First-principles data

According to DFT-PBEsol, Sr2CdSb2 in Cmc21 has a calculated band gap of 0.59 eV.
Experiment gives InNi3 (P63/mmc) a resistivity of 142 μΩ cm (film, 20 nm, in the basal plane, 300 K). According to DFT-r2SCAN, InNi$_3$ in I4/mmm has a resistivity ρ at 300 K of 9.8 uOhm cm.
At the DFT-r2SCAN level, LuN$_2$OTa in Ima2 shows a V/N of 12.2 Å³ per atom.
At the DFT (LDA) level, zirconium monosulfide in P4/nmm (biaxial ε$_∥$ = +1%, (001) plane) shows a mean density of states in a window of roughly ±0.2 eV centred on E$_F$ of 0.637 states/eV per atom, an E$_{strain}$ of 3.416 meV/atom and an average in-plane stress (σ$_{xx}$ + σ$_{yy}$)/2 (tensile > 0) of 3.066 GPa.
According to MACE-MPA-0 (machine-learned potential), CaCu$_4$Tl in F$\bar{4}$3m has a bulk modulus K of 71 GPa.
According to PET-MAD-S 1.6 (machine-learned potential), ordered GaP$_{0.5}$Sb$_{0.5}$ in R3m (+1.2% [0001] uniaxial strain) has a V/N of 24.6 Å³ per atom.
According to PBEsol+SOC, FeInRh$_2$ in Fm$\bar{3}$m has a net spin moment of 1.06 μ_B/atom.
At the DFT-PBEsol level, AuClCs$_2$ in Cmcm (biaxial ε$_∥$ = +1.2%, (001) plane) shows a V/N of 40.6 Å³ per atom.
According to rVV10, ordered SnS$_{0.2}$Se$_{0.6}$Te$_{0.2}$ in I4mm (remark: doubtful: it includes the strain energy of another functional's geometry) has an enthalpy of formation of -0.44 eV/atom.
At the PBEsol+D3(BJ) level, F in Cmce (at 3 GPa) (remark: without LO-TO splitting) shows a highest optical phonon frequency at Γ of 918 cm-1.
At the DFT-HSE06 level, Ga$_2$NiZr$_6$ in P$\bar{6}$2m (remark: doubtful: the k-mesh, or the interpolation on it, may be too coarse) shows a mean density of states in a window of roughly ±0.2 eV centred on E$_F$ of 0.895 states/eV per atom.
At the EAM (force field) level, Fe$_7$Ni in R$\bar{3}$m shows a stiffness matrix element C44 of 62.60 GPa, a ν$_H$ of 0.307, a longitudinal sound speed in the polycrystalline material of 5.734 km/s, a speed of sound (shear waves, polycrystal) of 3.025 km/s and a Debye characteristic temperature from elastic data of 443.3 K.